Simulation summary

Ag [Fm-3m]
functional: GFN1-xTB (tight binding)
mean atomic volume: 18.9 A^3/atom
measured: volume 17.06 Å³/atom (diffraction)

Ga2LuNi2 [I4/mmm, #139]
functional: DFT (PBEsol)
mean atomic volume: 15.3 A^3/atom

Hf2Ni [I4/mcm, #140]
functional: DFT (LDA)
mean atomic volume: 16.7 A^3/atom
measured: volume 17.95 Å³/atom (diffraction)

LiC [Immm]
functional: PET-OMat-S+D3(BJ) (machine-learned potential)
mean atomic volume: 11.1 A^3/atom
measured: volume 11.99 Å³/atom (diffraction)

CHfNTi [P3m1, #156]
functional: DFT (r2SCAN)
mean atomic volume: 11.0 A^3/atom

cubic strontium difluoride [Fm-3m, #225], under biaxial strain of +0.75% in the (110) plane
functional: WC
mean atomic volume: 16.1 A^3/atom
measured: unstrained SrF2 (Fm-3m): volume 15.54 Å³/atom (diffraction)

KNaBr2 [P4/mmm]
functional: PET-OMAD-S (machine-learned potential)
mean atomic volume: 31.1 A^3/atom

rock-salt caesium fluoride [Fm-3m, #225]
functional: DFT (LDA)
mean atomic volume: 24.4 A^3/atom
measured: volume 27.11 Å³/atom (diffraction)

C2SiTi [P-4m2, #115], under biaxial strain of +2% in the (110) plane
functional: DFT (PBEsol)
mean atomic volume: 11.7 A^3/atom

AgRh3 [Pm-3m]
functional: DFT (PBEsol)
mean atomic volume: 14.2 A^3/atom

ordered In0.5Ga0.5N [P-4m2, #115], under biaxial strain of -2% in the (110) plane
functional: DFT (PBEsol)
mean atomic volume: 13.1 A^3/atom

CuAu-ordered GaAlN2 [P-4m2]
functional: DFT (PBEsol)
mean atomic volume: 10.9 A^3/atom

Ti2HfCN2 [I4/mmm]
functional: DFT (PBEsol)
mean atomic volume: 10.3 A^3/atom

BeWO4 [F-43m]
functional: DFT (r2SCAN)
mean atomic volume: 20.0 A^3/atom

Cd2STe [P-4m2]
functional: DFT (PBEsol)
mean atomic volume: 29.3 A^3/atom

C2TaTi [R-3m, #166]
functional: PET-OMAD-S (machine-learned potential)
mean atomic volume: 10.4 A^3/atom

HfPdSi [F-43m, #216]
functional: AM05
mean atomic volume: 18.1 A^3/atom
measured: HfPdSi (Pnma): volume 16.05 Å³/atom (diffraction)

ordered Sc0.75Ga0.25N [R-3m, #166]
functional: PET-OMAD-S (machine-learned potential)
mean atomic volume: 10.7 A^3/atom

cubic Laves phase Al2Ca
functional: optB88-vdW
mean atomic volume: 21.4 A^3/atom
measured: volume 21.49 Å³/atom (diffraction)

fluorite-type mercury difluoride
functional: PET-OMAD-S (machine-learned potential)
mean atomic volume: 14.1 A^3/atom
measured: volume 14.17 Å³/atom (diffraction)

MoWC2 [R-3m]
functional: optB88-vdW
mean atomic volume: 10.5 A^3/atom

V [Im-3m], -0.75% biaxial strain in the (110) plane
functional: MEAM (force field)
mean atomic volume: 13.8 A^3/atom
measured: unstrained V (Im-3m): volume 13.85 Å³/atom (diffraction)

rutile germanium(IV) oxide [P4_2/mnm, #136], under biaxial strain of +4.5% in the (100) plane
functional: PET-OMAD-S (machine-learned potential)
mean atomic volume: 9.8 A^3/atom
measured: unstrained GeO2 (P42/mnm): volume 9.20 Å³/atom (diffraction)

AlNTi2 MAX phase, under biaxial strain of -2.4% in the (0001) plane
functional: DFT (PBEsol)
mean atomic volume: 12.4 A^3/atom